{"compound": "hexagonal CdTe", "method": "HSE03", "computed VBM–CBM gap [eV]": 1.34, "experiment": "CdTe (P63mc): band gap = 1.47 eV (film, UV-Vis absorption)"}
{"compound": "NiSeO3F", "space_group": "P2_1/c", "method": "r²SCAN", "net magnetic moment μ [Bohr magnetons per atom]": 0.17}
{"compound": "MgGd", "space_group": "Pm-3m", "system": "on the lattice of MgSc", "method": "GGA-PBEsol", "⟨dNN⟩ [Å]": 3.086, "average distance from the Gd site to its 8 nearest neighbors [Å]": 3.086}
{"compound": "In2GaAlSb4", "space_group": "P3m1", "method": "PET-MAD-S 1.6 (machine-learned potential)", "volume per atom [Å³/atom]": 32.1}
{"compound": "ordered Mg0.25Zn0.75Te", "space_group": "Pmm2", "method": "GGA-PBE", "remark": "without LO-TO splitting", "highest Γ-point phonon frequency [cm⁻¹]": 260}
{"compound": "TiMoCo", "space_group": "Ima2", "method": "PW91", "electronic DOS in a window of about ±0.2 eV centered on the Fermi energy [states/eV per atom]": 1.036}
{"compound": "RuFe4", "space_group": "Fmmm", "method": "GGA-PBEsol", "electronic DOS in a window of about ±0.2 eV centered on the Fermi energy [states/eV per atom]": 0.976, "spin polarization near the Fermi level [%]": 14.23, "maximum site-projected spin moment [μB]": 2.360}
{"compound": "PbSi7C8", "space_group": "P3m1", "system": "at 5 GPa", "method": "r²SCAN", "volume per atom [Å³/atom]": 10.9}